rutile-type tantalum dioxide, under biaxial strain of +0.5% in the (001) plane by r²SCAN -> atomic volume 12 Å³ per atom; vs observed: unstrained TaO2 (I41/a): volume 11.31 Å³/atom (diffraction)
Pb₄MgSe₃Te₂ (R3m, No. 160) by PET-OMAD-S (machine-learned potential) -> softest optical mode frequency at q = 0 (negative if unstable) 32.26 cm⁻¹
TlF, sheet by LDA -> conduction band minimum below the vacuum level 2.7 eV
Pb2CO3Br2 (P4/mbm), at 7.5 GPa by HSE06@PBE -> calculated minimum direct band gap 3.633 eV
CoPd₃Si₄ (Pm, No. 6), under biaxial strain of +2.4% in the (001) plane, other dimensions fixed by PBE (remark: doubtful: it includes the strain energy of another functional's geometry) -> E_strain -8.639 meV per atom
Co15Al4 (P4/mmm), -3% biaxial strain in the (001) plane, other dimensions held by MEAM (force field) -> E_strain 32.08 meV per atom, average in-plane stress (tensile positive) -15.40 GPa
InGaAlP₃ (P3m1, No. 156), constrained to the InGaAlAs₃ lattice by PET-MAD-S 1.6 (machine-learned potential) -> bulk modulus B0 48 GPa
Sc₂AlGa₂N₅ (R3m, No. 160) by PET-OMat-S (machine-learned potential) (remark: without LO-TO splitting) -> maximum zone-center phonon frequency (no LO-TO splitting) 700 cm⁻¹